DFT-LDA gives BrI3Na4 (space group Pm-3m, cubic) an E_form of -1.58 eV per atom.
rev-vdW-DF2 gives P2Sr2Zn (space group I4/mmm, tetragonal) a calculated min. direct gap of 0.820 eV.
r2SCAN meta-GGA gives magnesite (MgCO3) (space group R-3c) a harmonic mean of the directional hole effective masses of 3.126 m_e.
DFT (PBEsol) gives LuPd2Si2 (space group I4/mmm, tetragonal) a bulk elastic modulus of 148 GPa.
HSE06@PBE predicts that hexagonal GaN (-2.25% biaxial strain in (0001), no Poisson relaxation) has a calculated min. direct gap of 3.465 eV. In the lab, unstrained GaN (P63mc) shows a band gap of 3.4 eV (bulk).
HSE06@PBE gives parascandolaite (F3KMg) (P = 9 GPa) a calculated min. direct gap of 10.65 eV.
rev-vdW-DF2 predicts that LuMg3Sc2 (space group P-3m1, trigonal) (remark: doubtful: the cell isn't fully relaxed) has an E_form of -0.01 eV per atom.
DFT (PBEsol) predicts that Co6MoTi (space group P-6m2, hexagonal) has a bulk elastic modulus of 269 GPa.
DFT (PBEsol) predicts that wurtzite CSi (+0.8% isotropic strain within the (11-20) plane) has a v_L (polycrystal) of 11.96 km s⁻¹, a transverse sound velocity v_t of the polycrystalline aggregate of 7.579 km s⁻¹ and a θ_D from the mean sound velocity of 1134 K. When unstrained CSi (phase not stated) is measured, the longitudinal speed of sound is 11800 m/s (ceramic, 1.8% porosity), the transverse speed of sound is 7.54 km/s (ceramic, armour-grade tile, density 3.152 g/cm3, ultrasonic) and the Debye temperature is 1200 K (298 K).
MEAM (force field) predicts that V (space group Im-3m) (+1% uniaxial strain along [001]) has an E_strain of 0.644 meV/atom and a uniaxial stress (tension positive) of 1.475 GPa.
PET-OMat-S (machine-learned potential) predicts that rock-salt SeSr (space group Fm-3m, cubic) has a volume per atom of 31.3 Å^3/atom. In the lab, it shows a volume of 30.23 Å³/atom (diffraction).
mBJ predicts that CNNaO (space group R3m, rhombohedral) (+1.5% isotropic strain within the (0001) plane) has a calculated band gap E_g of 7.59 eV.
DFT (PBEsol) gives kotulskite (PdTe) (space group P63/mmc, hexagonal) a density of electronic states g(E) within roughly 0.2 eV on either side of the Fermi level of 0.472 states/eV per atom, a mean carrier speed at the Fermi energy of 6.005 10⁵ m/s, a Drude plasma energy ħω_p averaged over directions of 5.912 eV, a bare c-axis plasma frequency ω_p,c of 6.826 eV, a directionally averaged resistivity–mean free path product of 9.454 10⁻¹⁶ Ω m² and an ab-plane ρ × λ of 11.82 10⁻¹⁶ Ω m².
PET-OMAD-S (machine-learned potential) predicts that NiPd3Sb4Sc4 (space group P-43m, cubic) has a bulk elastic modulus of 103 GPa.
GW (G₀W₀@PBEsol) gives zinc-blende AsGa (space group F-43m, cubic) (-0.5% strain applied along the [110] axis) a calculated min. direct gap of 1.300 eV. Experimentally, unstrained AsGa (F-43m) has a band gap of 1.4 eV (300 K).
GW (G₀W₀@PBE) predicts that cubic BaCl2 (space group Fm-3m, cubic) (P = 4 GPa) has a calculated min. direct gap of 8.051 eV.
DFT (PBE) predicts that cubic BaF2 (space group Fm-3m, cubic) (P = 5 GPa) has a volume per atom of 19.4 Å^3/atom. Experimentally, BaF2 (Fm-3m) at ambient pressure has a volume of 19.86 Å³/atom (diffraction).
PET-OMAD-S (machine-learned potential) gives Heusler AlNbRu2 (P = 6 GPa) (remark: without LO-TO splitting) a highest-frequency Γ mode without LO–TO splitting of 319 1/cm.
EAM (force field) predicts that TiTaCu2 (space group P-6m2) (remark: without LO-TO splitting) has a highest-frequency Γ mode without LO–TO splitting of 264 1/cm.
DFT (PBE) predicts that Si5Sn3 (space group P-43m, cubic) has a volume per atom of 25.8 Å^3/atom.
DFT-LDA predicts that rock-salt TaC (space group Fm-3m) has a density of electronic states g(E) within roughly 0.2 eV on either side of the Fermi level of 0.310 states/eV per atom, a mean carrier speed at the Fermi energy of 9.637 10⁵ m/s, a G_H of 235.7 GPa, a VRH Young's modulus of 580.3 GPa, an elastic stiffness constant C11 of 805.6 GPa and an elastic stiffness constant C12 of 136.3 GPa. In the lab, it shows a shear modulus of 220 GPa (B1, 300 K), a Young's modulus of 560 GPa, a C11 of 550 GPa (B1, single crystal, neutron data) and a C12 of 150 GPa (B1, single crystal, neutron data).
DFT (PBEsol) gives Al2InN4Sc (space group R3m, rhombohedral) an E_form of -1.07 eV per atom.
vdW-DF gives CdCl2-type CdBr2 (space group R-3m) a calculated min. direct gap of 2.910 eV. When it is measured, the optical gap is 4.96 eV (lowest exciton absorption band).
EAM (force field) predicts that Al3CuNi (space group P3m1, trigonal) has a lowest ω_opt(Γ) (< 0 if imaginary) of 108.5 1/cm.